According to PET-OMat-S (machine-learned potential), ordered Si0.5Ge0.125Sn0.375 (space group P-43m, cubic) has an incompressibility of 56 GPa.
At the PET-OMAD-S (machine-learned potential) level, PdSrH4 (space group Immm, orthorhombic) ([001], [100] shear strain component = +3%) shows a strain energy per atom of 0.256 meV/atom and a tangential stress of 0.221 GPa.
When CdPd (P4/mmm) is measured, the volume is 16.64 Å³/atom (diffraction). According to DFT (r2SCAN), CdPd (space group Pnma, orthorhombic) has a cell volume per atom of 17.0 A^3/atom.
At the PET-OMat-S (machine-learned potential) level, Ni5Fe3 (space group P2/m, monoclinic) shows an incompressibility of 164 GPa.
According to mBEEF, Al3Cu2Ru (space group P-3m1, trigonal) has a mean density of states in a window of roughly ±0.2 eV centred on EF of 0.293 states/eV per atom.
According to DFT (LDA), PtCr2 (space group Fd-3m, cubic) has a formation energy from the elements of -0.07 eV atom⁻¹.
At the DFT (r2SCAN) level, CoLaP (space group I41md, tetragonal) (biaxially strained by -0.8% in the (001) plane) shows a cell volume per atom of 18.6 A^3/atom.
At the DFT (LDA) level, PbS (space group P21/m, monoclinic) (3 GPa) shows a softest optical mode frequency at q = 0 (negative if unstable) of 39.39 1/cm.
According to DFT (PBEsol), Ir2RuW (space group I4/mmm, tetragonal) has an elastic Debye temperature θD of 463.1 K.
According to DFT (r2SCAN), CaLa2VO6 (space group R-3) has a maximum atom-resolved spin moment of 0.828 μ_B.
According to mBEEF, GaCu2Ag (space group P-6m2, hexagonal) has a cell volume per atom of 13.9 A^3/atom.
According to r²SCAN+rVV10, NbWS4 (space group P2/m) has an incompressibility of 48 GPa.
According to r²SCAN+rVV10, Nb3WSe4Te4 (space group P3m1, trigonal) has a volumetric mass density of 7.359 g/cm^3, a mean nearest-neighbor separation of 2.685 Å, a unit-cell edge length a of 3.510 Å, a length of lattice vector c of 27.25 Å and an average of the 6 shortest interatomic distances from the Nb site of 2.721 Å.
At the DFT (r2SCAN) level, GaPbCsCl6 (space group P312, trigonal) shows a formation energy from the elements of -1.55 eV atom⁻¹.
At the hybrid DFT (HSE06) level, Au3InSnBi (space group R3) (+5.4% shear strain between [11-20] and [1-100]) shows a computed electronic band gap of 0.00 eV.
At the r²SCAN+D3(BJ) level, ReWS3Te (space group P3m1, trigonal) ([0001], [1-100] shear strain component = +1.12%) (remark: without LO-TO splitting) shows a highest Γ-point phonon frequency of 433 1/cm.
According to LDA+SOC, Mg4STeSe2 (space group Amm2) has a cell volume per atom of 26.0 A^3/atom.
At the DFT (PBEsol) level, GeSSe (space group I212121, orthorhombic) shows a computed electronic band gap of 1.60 eV.
At the rVV10 level, ordered WS0.25Te1.75 (space group P3m1, trigonal) (remark: without LO-TO splitting) shows a highest Γ-point phonon frequency of 343 1/cm.
According to DFT (LDA), CdBa3O4 (space group Cmmm, orthorhombic) (keeping the Ba3SrO4 lattice) has a computed lowest direct band-gap energy E_dir of 1.400 eV.
At the DFT (PBEsol) level, WNb2TiN4 (space group P3m1, trigonal) (remark: without LO-TO splitting) shows a highest Γ-point phonon frequency of 627 1/cm.
According to DFT (r2SCAN), Fe8Co (space group I4/mmm, tetragonal) has a volumetric mass density of 9.408 g/cm^3, a mean nearest-neighbor separation of 2.401 Å, a unit-cell edge length a of 7.231 Å, a length of lattice vector c of 3.414 Å and an average of the 12 shortest interatomic distances from the Fe site of 2.411 Å.
At the MS-PBEl level, RhIrSrO6 (space group P312, trigonal) shows a magnetization M of 0.05 μB/atom.
According to hybrid DFT (HSE06), CoSc4 (space group I4/m, tetragonal) (remark: without LO-TO splitting) has a highest Γ-point phonon frequency of 233 1/cm.